First-principles data

AlMe3 adsorbed on hydroxylated bixbyite Y2O3(111), with 3.1 bridging OH per nm² (adsorbed without dissociation, 0.52/nm²) was studied in RPA@PBEsol//r²SCAN+rVV10 (remark: not checked against measurements; counts from the monomer, though the vapour can be largely dimers), where its adsorption energy, defined as E(adsorbate/surface) − E(surface) − E(free adsorbate) equals -2.46 eV. An O atom (bonded to 2 In and 1 Ga; 3.60 Å from the defect) at an O vacancy (charge 0; the missing O was bonded to 1 In, 1 Ga and 1 Zn; nearest metals Ga at 1.5 Å, In at 1.9 Å, Zn at 3.0 Å, Zn at 3.4 Å and Zn at 3.7 Å) in amorphous InGaZnO4 of low density (5.24 g/cm³) was studied in HSE06 on r²SCAN geometries (remark: such values missed their lab check; a learned potential made the glass), where its ¹⁷O quadrupolar coupling constant C_Q equals 4.77 MHz. Within transition-state theory on HSE06-D3(BJ)//r²SCAN+rVV10, tricarbonyl(trimethylenemethane)ruthenium adsorbed on a full inhibitor layer of butyltrihydroxysilane (bound by Si(nBu)(OH)3 + H* → SiC4H11O2* + H2O; 2.8 per nm²), less one molecule per cell, on OH-terminated amorphous SiO2 (4.1 OH nm⁻²) (1.45 nm² periodic slab model) (remark: not checked against measurements; one patch of a glass that a learned potential made; the slab has a lower form; with estimated vibrations) is found to have an Arrhenius activation energy of molecular desorption at 250 °C of 0.55 eV, a lg(k_des/s⁻¹), molecular desorption, T = 150 °C of 11.0 and a lg(k_des/s⁻¹), molecular desorption, T = 250 °C of 12.3. polar orthorhombic (Pca21) HfO2 with Sr on 3.12% of the cation sites and compensating vacancies on 1.56% of the O sites ((001) film at +2% biaxial strain, one quasi-random Hf31SrO63 cell) was studied in DFT (LDA) (remark: not checked against measurements), where its lattice parameter a equals 5.297 Å, its b-axis lattice constant equals 5.082 Å and its c equals 4.956 Å. Within r²SCAN + T-matrix and Boltzmann transport, an As-for-In substitution (AsIn) in ZB InP (neutral charge state, defect density 1×10²⁰ cm⁻³) (remark: this method missed its lab check) is found to have a suppression of the phonon thermal conductivity at room temperature of 74 % and an additional thermal resistivity at room temperature of 45 m K/kW. A surface Mo atom (bonded to 10 Mo, and to Al of the adsorbate; level with the adsorbate-free surface's top heavy atom; one of 2 alike) beside reacted AlCl3 (split into AlCl (on Mo) and 2 × Cl (on Mo)) on uncovered (110) face of molybdenum (adsorbate coverage of 0.89 per nm²) was studied in r²SCAN+rVV10 (remark: other products may be lower), where its lower end of the Mo–Mo bond-length range equals 2.63 Å, its longest Mo–Mo bond length equals 3.23 Å and its bond length between surface Mo and adsorbate Al equals 2.57 Å. Experiment gives Mg0.5Zn0.5Ag (Fm-3m) a = 6.452 Å (diffraction). ordered Mg0.5Zn0.5Ag [#225] was studied in RPBE, where its lattice parameter a equals 6.5889 Å. Within CCSD(T)//ωB97X-D3(BJ), gas-phase negative ion formation via e⁻ + InH2F → InHF + H⁻ (remark: not checked against measurements) is found to have a thermochemical threshold at 0 K of 2.22 eV. Within r²SCAN+rVV10, the reaction [C2H5O]* + Ru(chd)(CO)3 → [C2H5O]Ru(chd)(CO)2* + CO (Ru(chd)(CO)3 = tricarbonyl(1,3-cyclohexadiene)ruthenium) at a full inhibitor layer of ethanol (bound by EtOH → C2H5O* + ½ H2; 5.7 per nm²), less one molecule per cell, on clean (0001) facet of Ru (1.57 nm² periodic slab model) (remark: not checked against measurements; from a constrained structure, not a true saddle; the top may be a constrained point on the way into the layer) is found to have a transition-state energy referenced to the reactants at infinite separation of 0.30 eV. Within DFT (LDA), polar orthorhombic (Pca21) Hf0.5Zr0.5O2 with Ca on 6.25% of the cation sites and Nb on 12.5% of the cation sites (stress-free cell, one SQS of composition Hf13Zr13Nb4Ca2O64, uniform +P to -P reversal, polar ↔ spacer layers) (remark: not checked against measurements) is found to have a polarization reversal barrier of 48.4 meV per formula unit, an E_reversed − E_initial (dopants fixed in place) of 4.8 meV per formula unit and a c-axis spontaneous polarization, half the polarization change on switching of 57.0 μC/cm2. N_O in amorphous In-Ga-Zn-O (In:Ga:Zn = 2:1:3) (O site originally coordinated by two Zn (1.88, 1.92 Å) and one In (2.04 Å), Fermi level at the CBM, referenced to ½N2 and ½O2) was studied in DFT (r2SCAN) (remark: a learned potential made the glass; not checked against measurements, and a related check on crystals missed; one site in one model), where its ΔEf (charge -1) equals 4.54 eV. The reaction HfCl4 → HfCl3* + Cl* on bare Cu(110) (1.08 nm² cell, gas at 10 Pa) was studied in transition-state theory on rev-vdW-DF2//r²SCAN+rVV10 (remark: this method missed its lab check on sticking probabilities; the saddle may be that of another motion), where its Arrhenius Ea of the reaction from the adsorbed state at 250 °C equals 0.57 eV, its log10 of the surface reaction rate constant relative to the adsorbed state, k in s⁻¹, T = 250 °C equals 7.8, its log10 kr (reverse reaction, kr in s⁻¹) at 250 °C equals 10.7 and its log₁₀ of the forward reaction rate per surface site (s⁻¹) at 250 °C, back reaction ignored equals 4.1.